In the lab, K3Cu3Th2S7 (Pbcn) shows a volume of 23.32 Å³/atom (273 K, diffraction). r²SCAN0 predicts that K₃Cu₃Th₂S₇ (Cmcm) has a mean atomic volume of 24 A^3/atom.

Experimentally, Ho (P63/mmc) has a volume of 31.12 Å³/atom (diffraction). OFR2 predicts that hcp Ho (P6₃/mmc) has a mean atomic volume of 31 A^3/atom.